Simulation summary

r2SCAN+D3(BJ) run on orthorhombic PH₂F₃ in Cmcm, #63, pressure: 1 GPa (remark: doubtful: it relaxed to a cell whose proportions differ from the given one's by over 8%) finished: calculated smallest direct gap = 7.343 eV
DD-RSH-CAM run on rhombohedral CdPb₃Se₃Te in R3m, #160 finished: calculated smallest direct gap = 2.127 eV
rSCAN run on orthorhombic Ga₃Al₃P₄As₂ in Pmm2, #25 finished: calculated smallest direct gap = 1.704 eV
vdW-DF-cx run on β-SrHN finished: calculated smallest direct gap = 1.854 eV
DFT-LDA run on rhombohedral MgZn₃O₄ in R3̄m, #166, pressure: 4 GPa finished: calculated smallest direct gap = 1.753 eV [expt.: MgZn3O4 (alloy, P63mc): band gap 3.83 eV (film, optical absorption)]
optB88-vdW run on monoclinic SrPb₂O₂I₂ in C2/m, #12 finished: calculated smallest direct gap = 2.541 eV
HSE06 hybrid DFT run on cubic BZO, +4.5% shear deformation between [110] and [001] finished: calculated smallest direct gap = 4.647 eV [expt.: unstrained BaZrO3 (cubic perovskite, Pm-3m): smallest direct gap 4.89 eV (UV-visible transmittance)]
evGW0@r2SCAN run on monoclinic NaLiCdO₂ in C2/m, #12, under biaxial strain of +0.75% in the (001) plane finished: calculated smallest direct gap = 2.753 eV
DFT-LDA run on tetragonal CuBS₂ in I4̄2d, #122, under biaxial strain of +1% in the (110) plane finished: calculated smallest direct gap = 1.691 eV [expt.: CuBS2 (I-42d): optical gap 3.61 eV (at an unstated temperature, by diffuse reflectance, on a powder)]
DFT (PBEsol) run on low-pressure magnesium boron nitride, under biaxial strain of +0.8% in the (101̄0) plane finished: calculated smallest direct gap = 1.308 eV
DD-RSH-CAM+SOC run on corundum-type indium sesquioxide in R3̄c, #167 finished: calculated smallest direct gap = 3.796 eV [expt.: In2O3 (Ia-3): band gap 2.6 eV]
r2SCAN+D3(BJ) run on 1T-titanium(IV) sulfide (remark: doubtful: the gap is so narrow that the bands may be crossed or inverted) finished: calculated smallest direct gap = 0.611 eV
evGW0@r2SCAN run on tetragonal Rb₂SeBr₄ in I4/mmm, #139, +2% biaxial strain in (110), no Poisson relaxation finished: calculated smallest direct gap = 4.621 eV
HSE06 hybrid DFT run on BeS in P42/mnm finished: calculated smallest direct gap = 4.965 eV
r2SCAN+D3(BJ) run on triclinic AgGaCl₃Br in P1, #1 finished: calculated smallest direct gap = 3.733 eV
r2SCAN+D3(BJ) run on AgPS in Pnma, at 4.5 GPa finished: calculated smallest direct gap = 0.478 eV